Simulation summary

A two-dimensional crystal of rucklidgeite (PbBi₂Te₄) (1L) was studied in rVV10, where its ionization potential (IP) equals 5.52 eV.
As measured, SnSe (orthorhombic (GeS-type, Pnma)) has an ionisation energy of 4.92 eV ((100) face, XPS secondary cut-off). Within LAK, a two-dimensional crystal of α-tin monoselenide (layer count 2) is found to have an ionization potential (IP) of 4.42 eV.